First-principles data

rhombohedral Al₇P₄As₃ (R3m, no. 160)
functional: r2SCAN+D3(BJ)
remark: doubtful: it includes the strain energy of another functional's geometry
E_f: -0.66 eV atom⁻¹

rhombohedral InSbTe₃ (R3m, no. 160), sheet, 1 layer
functional: PBEsol+D3(BJ)
remark: doubtful: it includes the strain energy of another functional's geometry
E_f: -0.02 eV atom⁻¹

niccolite (NiAs)
functional: PBE
E_f: -0.26 eV atom⁻¹
measured: formation enthalpy -72 kJ/mol (hexagonal, 298 K)

In2GaAs2Sb (Imm2)
functional: PBE
E_f: -0.23 eV atom⁻¹

trigonal MoSnSi (P3₂12, no. 153)
functional: PBEsol
E_f: -0.08 eV atom⁻¹

rhombohedral GeSb₂SeTe₃ (R3m, no. 160), sheet, 1 layer
functional: r2SCAN+rVV10
remark: doubtful: it includes the strain energy of another functional's geometry
E_f: -0.10 eV atom⁻¹

monoclinic Zr₃NbMo₂N₆ (Cm, no. 8)
functional: r2SCAN
E_f: -1.23 eV atom⁻¹

triclinic SiSSe (P1, no. 1)
functional: revPBE
remark: doubtful: it includes the strain energy of another functional's geometry
E_f: -0.45 eV atom⁻¹

SnGeSi2O8 (C2)
functional: PBE+D3(BJ)
remark: doubtful: it includes the strain energy of another functional's geometry
E_f: -2.13 eV atom⁻¹

monoclinic ordered Hf₀.₅Zr₀.₅S₂ (P2/m, no. 10)
functional: PBEsol
remark: doubtful: it includes the strain energy of another functional's geometry
E_f: -1.60 eV atom⁻¹

tetragonal ordered Sc₀.₆Ga₀.₄N (I4/mmm, no. 139)
functional: PBEsol
E_f: -1.26 eV atom⁻¹

rhombohedral ordered Sc₀.₇₅In₀.₂₅N (R3̄m, no. 166)
functional: optB88-vdW
remark: doubtful: it includes the strain energy of another functional's geometry
E_f: -1.59 eV atom⁻¹

hexagonal CdTe (P6₃mc, no. 186)
functional: r2SCAN+D4
remark: doubtful: it includes the strain energy of another functional's geometry
E_f: -0.53 eV atom⁻¹
measured: CdTe (F-43m): formation enthalpy -24.3 kcal/mol (298 K)

monoclinic ordered ReSi₀.₅Ge₀.₅ (P2₁, no. 4)
functional: PET-OMAD-S (machine-learned potential)
E_f: -0.14 eV atom⁻¹

monoclinic Ge₂BiSbTeSe₄ (Cm, no. 8)
functional: LDA
E_f: -0.15 eV atom⁻¹

hexagonal LaZn₅ (P6/mmm, no. 191)
functional: PBE
remark: doubtful: it includes the strain energy of another functional's geometry
E_f: -0.29 eV atom⁻¹
measured: formation enthalpy -188.4 kJ/mol (powder, 298 K, solution calorimetry in liquid tin)

monoclinic TaWS₄ (Cm, no. 8)
functional: PBE+D3(BJ)
E_f: -1.07 eV atom⁻¹

tetragonal NiAgCu₂ (P4mm, no. 99)
functional: PBEsol
E_f: 0.11 eV atom⁻¹

AgCuS (Pnma)
functional: PBEsol
E_f: -0.11 eV atom⁻¹

monoclinic Ge₂Bi₂SeSTe₃ (Cm, no. 8)
functional: PBEsol
E_f: -0.15 eV atom⁻¹

monoclinic CsK₃Hg₄Sb₄ (P2/m, no. 10)
functional: SCAN
remark: doubtful: it includes the strain energy of another functional's geometry
E_f: -0.48 eV atom⁻¹

orthorhombic Mn₃ZnCo₂Ga₂N₂ (Fmmm, no. 69)
functional: PET-OMat-S (machine-learned potential)
E_f: -0.14 eV atom⁻¹

trigonal Ga₂AlAs₂Sb (P3m1, no. 156)
functional: PBEsol
remark: doubtful: it includes the strain energy of another functional's geometry
E_f: -0.25 eV atom⁻¹

TaReS4 (Pm), sheet, 1 layer
functional: optB86b-vdW
remark: doubtful: it includes the strain energy of another functional's geometry
E_f: -0.97 eV atom⁻¹